First-principles data

CuInTe₂ (space group I4̄2d)
functional: r2SCAN
mean atomic volume: 30.3 Å^3/atom
expt.: volume 29.33 Å³/atom (diffraction)

MgCdIn₄O₈ (space group F4̄3m)
functional: PBE
mean atomic volume: 14.1 Å^3/atom

CrBr3 (space group R-3), sheet, 1 layer
functional: LDA
calculated VBM–CBM gap: 1.31 eV
expt.: bulk CrBr3 (R-3): optical gap 1.48 eV (1.6 K, photoluminescence)

SnGeO₄(0 0 1) surface (space group P2₁/c), 9.9 Å film
functional: HSE06@PBE
electron affinity χ: 6.83 eV